Calculated properties

Ba2TiSnO6 in Fm-3m | AM05 (remark: doubtful) | effective mass of electrons: 0.45 m0
InAl<sub>7</sub>N<sub>8</sub> in P4/mmm, No. 123, ε<sub>biax</sub> = +3% in the (001) plane, all other strains zero | PBEsol | avg. NN distance r<sub>NN</sub>: 2.001 Å | shortest In–X distance (X in the first shell): 2.142 Å | maximum first-shell In–neighbour separation r<sub>max</sub>: 2.343 Å
Mo<sub>3</sub>NbSe<sub>8</sub> in Pmm2, No. 25 | GFN1-xTB (tight binding) | compression modulus: 47 GPa
Ru<sub>5</sub>Ir in P-6m2, No. 187, +1.6% [1-100] uniaxial strain | r2SCAN (remark: doubtful: the k-mesh, or the interpolation on it, may be too coarse) | mean density of states in a window of roughly ±0.2 eV centred on E<sub>F</sub>: 0.773 states/eV per atom
CaCr<sub>2</sub>O<sub>4</sub> spinel, in the ferromagnetic phase | PBEsol | V/N: 11.5 Å³ per atom [observed: CaCr2O4 (Pmmn): volume 11.79 Å³/atom (diffraction)]
CdPbSSe in P3m1, on the lattice of CdHgSSe | PET-OMAD-S+D3(BJ) (machine-learned potential) | lowest zone-centre optic mode frequency (negative when imaginary): -48.64 cm⁻¹
Sc<sub>5</sub>InN<sub>6</sub> in P2/m, No. 10 | r2SCAN | isotropic aggregate V<sub>S</sub>: 5.432 km s⁻¹ | Debye temperature from elastic constants: 789.8 K
CdSnBr<sub>6</sub>, 2D sheet | HSE06 | EA: 5.03 eV
AuAg<sub>2</sub>In in P3m1, No. 156 | PBEsol (remark: doubtful) | DOS at E<sub>F</sub>: 0.259 states/eV per atom | average band velocity magnitude at E<sub>F</sub>: 9.299 10⁵ m/s
Sr<sub>2</sub>Ag<sub>2</sub>AsBi in P-6m2, No. 187 | PBE | a-axis length: 4.772 Å | unit-cell edge length c: 8.617 Å | density ρ: 6.594 g/cc | avg. NN distance r<sub>NN</sub>: 2.981 Å
Cd<sub>2</sub>Mg<sub>3</sub>Se<sub>3</sub>Te<sub>2</sub> in R3m, No. 160 | PBEsol | reciprocal of the direction-averaged inverse hole effective mass: 0.305 m0
ScCu<sub>2</sub> in I4/mmm, No. 139, (001)-plane biaxial strain: -0.8% | PBE | V/N: 15.2 Å³ per atom